DFT results

Mn3NbO8 (space group Cmmm) was studied in r2SCAN, where its volume per atom equals 10.1 A^3/atom.

Ba2AgRuO5 (space group P4/mmm) was studied in r2SCAN, where its formation energy equals -1.89 eV/atom.

Experiment gives GdOF (R-3m) a formation enthalpy of -1201 kJ/mol (powder, 298 K, oxide melt drop solution calorimetry). Within the learned potential PET-OMATPES, at its own relaxed structure and not DFT's, GdOF (gadolinium oxide fluoride) (space group C2/m) is found to have a volume V after geometry optimisation with a machine-learned force field of 13.84 A^3/atom, a MLIP formation energy (MLIP-relaxed structures) of -4.085 eV/atom and a ΔE_MLIP vs. competing phases (all phases MLIP-relaxed) of 38 meV atom⁻¹.

K2CuCd2O2(CO3)2 (space group Cmce) was studied in r2SCAN, where its total magnetic moment per atom equals 0.00 Bohr magnetons per atom.

Within PBEsol+U+V (U and V by linear response), Rb2NiPdF6 (space group P4/mmm) (element: Pd) is found to have a highest PBEsol+U+V on-site magnetic moment of 1.72 μ_B.

In experiments on Li2Si2O5 (Ccc2), the density is 2.454 g/cm³ (orthorhombic). Within PBE, Li2Si2O5 (LS2) (space group Ccc2) is found to have a density ρ of 2.37 g/cm³, an energy relative to competing phases of -3 meV atom⁻¹ and a cohesion energy of 5.73 eV/atom.

Within r2SCAN, PbTa2O6 (lead metatantalate) (space group Amm2) is found to have a formation energy of -2.73 eV/atom.

Na5V3O8 (space group P1) was studied in r2SCAN, where its density ρ equals 3.86 g/cm³, its energy relative to competing phases equals 90 meV atom⁻¹ and its cohesion energy equals 4.91 eV/atom.

Tl4WO5 (space group Cc) was studied in r2SCAN, where its formation energy equals -1.40 eV/atom.

Bi4TaO8Cl (space group P4/mmm) was studied in r2SCAN, where its formation energy equals -1.76 eV/atom.

As measured, BaGa2Se4 (Cccm) has a density of 4.78 g/cm³ (SrAl2Se4 type, directly measured density). BaGa2Se4 (space group Cccm) was studied in r²SCAN+rVV10, where its density ρ equals 4.91 g/cm³, its energy relative to competing phases equals -39 meV atom⁻¹ and its cohesion energy equals 4.00 eV/atom.

When Sc3In (P63/mmc) is measured, the density is 4.38 g/cm³ (hexagonal). Within r2SCAN, hexagonal Sc3In (space group P63/mmc) is found to have a density ρ of 4.48 g/cm³, an energy relative to competing phases of -24 meV atom⁻¹, a cohesion energy of 4.00 eV/atom and a density of states at the Fermi level of 0.77 per eV per atom.

When Fe2O3 (R-3c) is measured, the volume is 10.06 Å³/atom (diffraction). Fe2O3 (diiron trioxide) (space group Cc) was studied in r²SCAN+U, where its volume per atom equals 10.7 A^3/atom.

Within r²SCAN+U, FrFeF3 (space group Ama2) is found to have a calculated min. direct gap of 3.38 eV.

Na3Ge (space group P63/mmc) was studied in PBE, where its volume per atom equals 27.9 A^3/atom.

K2Ga3 (space group I4/mmm) was studied in r2SCAN, where its bulk elastic modulus equals 27 GPa.

BaSb2O6 (barium metaantimonate) (space group P63/mcm) was studied in r²SCANh, where its calculated bandgap energy equals 4.62 eV.

Measurements on KNiF3 (Pm-3m) find a bulk modulus of 83.41 GPa (perovskite, 298 K, isothermal, ultrasonic pulse). perovskite KNiF3 (space group Pm-3m) was studied in r²SCAN+U, where its bulk elastic modulus equals 86 GPa.

Measurements on Mg(OH)2 (P-3m1) find a volume of 8.20 Å³/atom (diffraction). Within PBE, brucite (Mg(OH)2) (space group P-3m1) is found to have a volume per atom of 8.5 A^3/atom.

TiSnO3 (space group R-3) was studied in HSE06, where its formation energy equals -2.42 eV/atom.

CaVO3 (space group C2/c) was studied in r²SCAN+U, where its max. atomic moment equals 0.75 μ_B, its saturation magnetization equals 0.00 T and its ferromagnetic stabilization energy relative to the lowest competing magnetic order equals -18 meV per magnetic atom.

LiScO2 (lithium scandium oxide) (space group I41/amd) was studied in r2SCAN, where its total magnetic moment per atom equals 0.00 Bohr magnetons per atom.

In the lab, RhSi (B20, P213) shows a density of 8.5 g/cm³ (X-ray density). RhSi (rhodium monosilicide) (space group P21/c) was studied in r2SCAN, where its density ρ equals 8.24 g/cm³, its energy relative to competing phases equals 25 meV atom⁻¹ and its density of states at the Fermi level equals 0.07 per eV per atom.

Ba3SrNd2Zn12 (space group Imm2) was studied in r2SCAN, where its density ρ equals 5.85 g/cm³ and its density of states at the Fermi level equals 0.733 per eV per atom.